Computed values

At the GFN1-xTB (tight binding) level, GaAl$_{3}$As$_{4}$ (Pmm2) shows a bulk modulus B$_{0}$ of 64 GPa. According to PBE, Ni$_{4}$Cd$_{3}$Ge$_{3}$ (P2/m) (under an applied pressure of 15 GPa) has a calculated energy band gap of 0.0 eV. At the HSE06@PBE level, HgZn$_{5}$Se$_{6}$ (Pm) ((001) in-plane biaxial strain of +1%) shows a calculated energy band gap of 1.6 eV. At the r²SCAN+rVV10+SOC level, Nb$_{4}$V$_{2}$C$_{3}$N$_{3}$ (P3m1) ((11$\bar{2}$0)-plane biaxial strain: +3%, cell clamped out of plane) shows an average DOS within approximately ±0.4 eV of the Fermi level of 0.514 states/eV per atom. At the PBEsol level, tetragonal WSi2 (I4/mmm) (+2% biaxial strain in the (001) plane) shows an average DOS within approximately ±0.2 eV of the Fermi level of 0.087 states/eV per atom, an energy relative to the unstrained structure of 16.76 meV/atom and an average in-plane stress (σ$_{xx}$ + σ$_{yy}$)/2 (tensile > 0) of 9.781 GPa. According to MACE-MPA-0 (machine-learned potential), CrFeNi$_{2}$ (Pmmm) has a bulk modulus B$_{0}$ of 186 GPa. According to LDA, WCrAl$_{10}$ (P312) has an average DOS within approximately ±0.4 eV of the Fermi level of 0.236 states/eV per atom. According to PBEsol, YCu (Pm$\bar{3}$m) has an average DOS within approximately ±0.2 eV of the Fermi level of 0.582 states/eV per atom, an avg. Fermi velocity v$_{F}$ of 5.840 10⁵ m/s and a m.p. of 1232 K. Experimentally, YCu (Pm-3m) has a melting point of 1208 K.